rhombohedral Ge1 Sn1 Sr2 Te4 (space group R3̄m) / r2SCAN meta-GGA / formation energy per atom -1.01 eV/atom
cubic Ca1 Ge3 Rh1(211) surface (space group Pm3̄n) / r2SCAN meta-GGA / specific surface energy 1.01 J/m2
monoclinic Ba1 Cs2 I6 Sr1 (space group P2₁/c) / r2SCAN meta-GGA / magnetization M 0.00 Bohr magnetons per atom
NbSe2S2 (space group C2/m) / G0W0 from r2SCAN (with r2SCAN's spin-orbit coupling added) / calculated lowest direct G₀W₀ quasiparticle gap including SOC 1.88 eV / calculated G₀W₀+SOC gap difference Eg(direct) − Eg(fundamental) 0.27 eV
YMg3(AsO4)(SO4)3 (space group P-4m2) / r2SCAN meta-GGA / calculated band gap 5.60 eV
TaW3C3 (space group Pm-3m) / r2SCAN meta-GGA / formation energy per atom -0.07 eV/atom
Sc4CO3 (space group I4/mmm), face: (0 0 1) / r2SCAN meta-GGA / surface energy of the most stable (001) termination 1.26 J/m2
GaBAs2 (space group I-42d) / HSE06 hybrid DFT / calculated band gap 1.50 eV
LiSrAs (space group P-6m2) / HSE06 hybrid DFT / calculated band gap 1.26 eV
tetragonal Ag1 Hf1 Sc1 Se4(103) surface (space group P4₁22) / r2SCAN meta-GGA / specific surface energy 0.57 J/m2
tetragonal Al16 La8 O48 Sr3 Th5(110) surface (space group I4̄2m) / r2SCAN meta-GGA / specific surface energy 1.47 J/m2
tetragonal Cd1 Mg1 S4 Zn2 (space group I4̄), point defect P_S / the study of a defect (r2SCAN+rVV10, against HSE06's band edges, with one trapped carrier's self-interaction removed) / ΔHf of the defect at EF = E_VBM + Eg/2 in its most favorable growth limit 1.23 eV
monoclinic Nb10 O23 (space group C2/m) / r2SCAN meta-GGA / magnetization M 0.03 Bohr magnetons per atom
orthorhombic Be1 F4 Zn1 (space group Cmcm) / r2SCAN meta-GGA / bulk modulus B0 58 GPa
trigonal Mg2 N2 Sr1 (space group P3̄m1) / r2SCAN meta-GGA / ρ_calc 3.80 g/cm3 / E_hull (compound itself excluded from the hull) -30 meV atom⁻¹ / energy of cohesion 3.83 eV/atom
tetragonal Ge1 Te1 Zr1 (space group P4/nmm) / r2SCAN+rVV10 / volume per atom 22.8 Å3/atom; vs measured: volume = 21.42 Å³/atom (diffraction)
trigonal Ag1 O6 Pd1 Te1 (space group P3̄1c) / r2SCAN meta-GGA / formation energy per atom -0.64 eV/atom
TaAlB4 (space group P6/mmm), neutral Al vacancy, Al-rich / r2SCAN meta-GGA / E_form -0.52 eV
hexagonal N2 W1 (space group P6₄22) / HSE06 hybrid DFT / calculated smallest direct band-gap energy Eg,dir 1.80 eV
triclinic Ir5 La12 O36 U1 (space group P1̄) / r2SCAN meta-GGA / calculated band gap 0.79 eV
monoclinic Cs2 F3 O8 Rb3 Sr2 Ta2 (space group C2) / HSE06 hybrid DFT / calculated smallest direct band-gap energy Eg,dir 5.08 eV
orthorhombic Cs1 Cu1 S1 Se2 Zr1 (space group Cmcm) / HSE06 hybrid DFT / calculated band gap 1.22 eV
cubic As2 S3 (space group I2₁3) / r2SCAN+rVV10, without spin-orbit coupling, over all directions / electron effective mass m* 1.40 m₀
orthorhombic Au2 B1 Mg3 Pt3(010) surface (space group Pmc2₁) / r2SCAN meta-GGA / WF 4.45 eV
hexagonal Al4 Co1 Sr1(101̄0) surface (space group P6/mmm), no spin / r2SCAN meta-GGA / WF 2.76 eV
tetragonal Al1 Sb1 (space group P4₂/mnm) / r2SCAN+rVV10 / formation energy per atom -0.15 eV/atom; vs measured: Al1 Sb1 (cubic, F-43m): formation enthalpy = -50.2 kJ/mol (298 K)
monoclinic Mo1 Rb1 S2 (space group P2₁/m) / r2SCAN meta-GGA / calculated band gap 0.64 eV
α-GaO(OH) / r2SCAN+rVV10 / bulk modulus B0 148 GPa
Ti3C2O (space group P63/mmc) / r2SCAN meta-GGA / magnetization M 0.00 Bohr magnetons per atom
orthorhombic Al2 Cu1 Ga1 O10 Si2 (space group Pca2₁) / r2SCAN meta-GGA / elastic shear modulus 78 GPa / E 199 GPa
tetragonal B1 Co14 La2 (space group P4₂/mnm), elements: metals / r2SCAN meta-GGA / ΔE for the lowest-energy site swap of two unlike atoms 1.56 eV
orthorhombic Hf1 Si1 Zn1(101) surface (space group Pnma) / r2SCAN meta-GGA / specific surface energy 1.51 J/m2